Calculated properties

We ran GGA-PBE on Na2Li3F5 [I4/mmm] (+3% biaxial strain in the (001) plane) and found that its average volume per atom is 11.1 Å3/atom.
When Co3TlO4 [I4/m] is calculated with PBE+U, the magnetic moment per atom is 0.00 μB/atom.
When ordered Al0.75Ga0.25P [Cm, no. 8] (+3.6% axial strain in the [010] direction) is calculated with GGA-PBEsol, the lowest optical phonon frequency at Γ (imaginary shown as negative) is 89.07 cm⁻¹, the direction-averaged optical dielectric constant is 9.044 and the n_∞ (orientational average) is 3.007.
When gold(I) iodide [Cmcm, no. 63] is calculated with GGA-PBE, the calculated bandgap energy is 0.00 eV.
We ran GGA-PBEsol on Cs2TiCl3Br3 [R3m, no. 160] (remark: without LO-TO splitting) and found that its highest Γ-point phonon frequency is 319 cm⁻¹.
When SnSb2O6 [R3, no. 146] is calculated with GGA-PBEsol, the a-axis lattice constant is 5.641 Å, the c-axis lattice parameter is 14.73 Å, the ρ is 5.623 g/cm^3 and the average nearest-neighbor distance is 2.039 Å.
We ran GGA-PBE on wurtzite ZnSe [P63mc] (+1.5% biaxial strain in the (0001) plane) and found that its calculated bandgap energy is 1.16 eV. Measurements on unstrained ZnSe (wurtzite, P63mc) find a band gap of 2.8 eV (0 K, direct).
When rock-salt tantalum carbide [Fm-3m, no. 225] is calculated with WC, the density of states at the Fermi energy is 0.323 states/eV per atom and the ⟨v_F⟩ is 9.473 10⁵ m/s.
When GeZnO2 [P2_1/m, no. 11] (fixed SnZnO2 cell) is calculated with rVV10, the m_e* is 0.38 m₀.
When SrNbSbS6 [P312, no. 149] (+1.5% axial strain in the [0001] direction) is calculated with MACE-MPA-0 (machine-learned potential), the E(ε) − E(0) is 0.515 meV atom⁻¹ and the uniaxial stress (tension positive) is 0.425 GPa.
We ran MACE-MPA-0 (machine-learned potential) on Bi4O4TeSe [Cmmm, no. 65] (+2% axial strain in the [010] direction) and found that its average volume per atom is 20.1 Å3/atom.
We ran DFT-LDA on titanium disulfide [P4_2/nmc, no. 137] (at a pressure of 4 GPa) and found that its average volume per atom is 16.5 Å3/atom. Measurements on TiS2 (C2/m) at ambient pressure find a volume of 39.12 Å³/atom (diffraction).
When cubic SrSnO3 [Pm-3m] (-2% uniaxial strain along [111]) is calculated with rigid-ion Morse (force field), the E(ε) − E(0) is 3.823 meV atom⁻¹ and the uniaxial stress (tension positive) is -4.547 GPa.
When orthorhombic sodium tantalate [Pnma, no. 62] (-2% axial strain in the [001] direction) is calculated with HSE06@PBE, the calculated bandgap energy is 4.43 eV. Experimentally, unstrained NaTaO3 (orthorhombic perovskite, Pnma) has a band gap of 4.0 eV.
We ran HSE06@PBE on ordered Mg0.75Zn0.25S0.5Se0.5 [I4/mmm, no. 139] (under uniaxial strain of +2.25% in the [100] direction, other dimensions fixed) and found that its calculated smallest direct gap is 1.923 eV.
When rock-salt sodium iodide ((111) in-plane biaxial strain of +0.5%) is calculated with AM05, the m_e* is 0.27 m₀.
When TlBiOSe [P4/mmm, no. 123] is calculated with SevenNet-l3i5 (machine-learned potential), the arithmetic mean of the Voigt and Reuss shear moduli is 19.91 GPa, the Young's modulus (Voigt–Reuss–Hill average) is 54.60 GPa, the c11 is 92.96 GPa, the c12 is 78.19 GPa, the c13 is 40.34 GPa and the c33 is 131.1 GPa.
We ran HSEsol on a 2D sheet of Cu2WS2Se2 (biaxial in-plane strain ε = -0.8%) (remark: doubtful) and found that its CBM depth below vacuum is 4.08 eV.
We ran GGA-PBEsol on Mn2OSe [R-3m, no. 166] (at a pressure of 10 GPa) and found that its N(E) within ~0.2 eV of E_F is 0.497 states/eV per atom, its ⟨v_F⟩ is 3.309 10⁵ m/s, its spin polarization ratio near the Fermi energy is -27.70 % and its largest single-site spin moment (m_max) is 3.278 Bohr magnetons.
When violarite (FeNi2S4) [Fd-3m, no. 227] (+1.5% (111) biaxial strain, out-of-plane dimension fixed) is calculated with DFT-LDA, the N(E) within ~0.4 eV of E_F is 0.578 states/eV per atom.
When argutite (germania) is calculated with r²SCAN, the calculated smallest direct gap is 2.402 eV. Experimentally, it has a band gap of 4.68 eV (rutile).
When InAlO3 [R32, no. 155] is calculated with MACE-MPA-0+D3(BJ) (machine-learned potential), the c44 is 84.21 GPa, the Voigt-Reuss-Hill Poisson ratio ν_VRH is 0.300, the longitudinal wave velocity of the polycrystalline aggregate is 7.283 km s⁻¹, the polycrystalline transverse sound velocity is 3.892 km s⁻¹ and the θ_D from the mean sound velocity is 588.3 K.
We ran non-SCC DFTB (tight binding) on silica [Pna2_1, no. 33] (-0.8% axial strain in the [001] direction) and found that its E(ε) − E(0) is 0.205 meV atom⁻¹ and its uniaxial stress (tension positive) is -0.585 GPa.
When KLaSn2O6 [P4/mmm, no. 123] is calculated with r²SCAN, the heat of formation is -2.41 eV/atom.